DFT results

evGW@r²SCAN gives Ti3GeO8 (Pmmm, No. 47) (on the lattice of Sn3GeO8) a theoretical smallest direct gap of 2.841 eV.
DFT-r2SCAN gives copper indium sulfide (R3m, No. 160) (remark: without LO-TO splitting) a highest zone-center phonon of 342 cm-1. Experiment gives CuInS2 (I-42d) a highest zone-centre phonon of 328 cm⁻¹ (infrared spectroscopy).
HISS+SOC gives CsKAg2O4 (C2, No. 5) a theoretical band gap of 3.79 eV.
DFT-HSE06 predicts that BaSnSeTe (Pmm2, No. 25) has a theoretical smallest direct gap of 1.032 eV.
evGW0@r²SCAN predicts that Na2LiWO3F3 (R3) has a theoretical band gap of 8.19 eV.
DFT-r2SCAN gives Rh2Co3Ni (C2/m) (+2% uniaxial strain along [001], other dimensions held) a density of states within about 0.2 eV of the Fermi level of 0.853 states/eV per atom, a spin polarisation near the Fermi level of -59.52 %, a largest spin moment on one atom of 2.100 μB, an energy relative to the unstrained cell of 4.261 meV/atom and a uniaxial stress, positive in tension of 5.623 GPa.
MACE-MPA-0 (machine-learned potential) predicts that SrNiGe2 (R-3m) has a formation energy of -0.51 eV/atom.
rVV10 gives IBr3Cl4 (Pm, No. 6) a volume of 32.6 Å³/atom.
RPA@r²SCAN gives cadmium(II) oxide (Pm-3m, No. 221) a formation energy of -0.84 eV/atom. Experiment gives CdO (monteponite, Fm-3m) a formation enthalpy of -61.7 kcal/mol (298 K).
DFT-PBEsol predicts that FePt (P4/mmm) (on the lattice of TaPt) has a theoretical band gap of 0.00 eV.
DFT (LDA) gives YGaN2 (R3m, No. 160) (on the lattice of ScGaN2) a theoretical smallest direct gap of 1.934 eV.
DFT-HSE06 predicts that germanium(IV) sulfide (I-42d, No. 122) has a theoretical smallest direct gap of 3.922 eV.
DFT-PBEsol predicts that Ge9C (R3m, No. 160) (-1.6% uniaxial strain along [0001]) (remark: without LO-TO splitting) has a highest zone-center phonon of 631 cm-1.
PBEsol+DMFT predicts that TiHf2B6 (P6/mmm, No. 191) has a largest lasting moment of a d shell in the paramagnet of 0.025 μB, a largest instantaneous moment of a d shell of 1.544 μB and a mass enhancement of the quasiparticles of 1.046.
MACE-MPA-0 (machine-learned potential) predicts that Cu2CdSnSeTe3 (Cm, No. 8) has a volume of 29.7 Å³/atom.
DFT-r2SCAN gives wulfenite (lead(II) molybdate) (I4_1/a, No. 88) a mean lattice thermal conductivity at 300 K of 1.307 W/(m K), a lattice thermal conductivity across the c axis at 300 K of 1.382 W/(m K), a lattice thermal conductivity along the c axis at 300 K of 1.158 W/(m K) and a mean lattice thermal conductivity at 300 K with a single isotope of each element of 1.311 W/(m K). In experiments on PbMoO4 (I41/a), the thermal conductivity is 1.5 W/(m K) (295 K, quoted from Pinnow et al.), the thermal conductivity is 1.5 W/(m K) (scheelite, single crystal, 298 K) and the thermal conductivity is 1.5 W/(m K) (along c).